DFT results

Calculations on Hg5Se2Te3 (space group R3m) (+0.75% uniaxial strain along [1-100]) with SevenNet-l3i5 (machine-learned potential) yield a mean atomic volume of 34.5 Å³/atom.
Calculations on B2 AlPd with LDA yield a mean atomic volume of 13.8 Å³/atom.
Calculations on Hf3TiPd2 (space group P4mm) with GGA-PBEsol yield a mean atomic volume of 18.0 Å³/atom.
With HSE, we obtain for AlY2LuO6 (space group P3m1) a mean atomic volume of 12.2 Å³/atom.
With r²SCAN, we obtain for Cd3MgS7Zn3 (space group No. 160) a mean atomic volume of 22.4 Å³/atom.
With optPBE-vdW, we obtain for HfO3Sr (space group No. 63) a mean atomic volume of 13.9 Å³/atom.
Calculations on ordered Cd0.8Mg0.2Te (space group No. 119) with PET-OMAD-S (machine-learned potential) yield a mean atomic volume of 34.1 Å³/atom.
Calculations on ordered In0.5Sc0.5BN2 (space group No. 121) with r²SCAN yield a mean atomic volume of 9.7 Å³/atom.
Calculations on RbScZnBr4Cl2 (space group C2) with SevenNet-l3i5+D3(BJ) (machine-learned potential) yield a mean atomic volume of 31.5 Å³/atom.
Calculations on fluorite-type H2La (+3% isotropic strain within the (110) plane) with r²SCAN yield a mean atomic volume of 15.8 Å³/atom. When unstrained H2La (Fm-3m) is measured, the volume is 15.00 Å³/atom (diffraction).
Calculations on AgLiO4Sr2 (space group No. 123) with r²SCAN yield a mean atomic volume of 13.8 Å³/atom.
Calculations on CrB-type BV (-1.2% isotropic strain within the (100) plane) with GGA-PBEsol yield a mean atomic volume of 8.7 Å³/atom. As measured, unstrained BV (Cmcm) has a volume of 9.16 Å³/atom (295 K, diffraction).
With r²SCAN, we obtain for Pt2Ti (space group No. 63) a mean atomic volume of 15.4 Å³/atom.
Calculations on AsCu3S4 (space group No. 121) (+1% uniaxial deformation along [100]) with r²SCAN yield a mean atomic volume of 18.2 Å³/atom. As measured, unstrained AsCu3S4 (Pmn21) has a volume of 18.37 Å³/atom (diffraction).
With r²SCAN, we obtain for ordered Hf1.5Zr0.5InC (space group No. 156) a mean atomic volume of 17.8 Å³/atom.
With r²SCAN+D3(BJ), we obtain for ordered AuPTe0.5Se1.5 (space group No. 1) a mean atomic volume of 24.6 Å³/atom.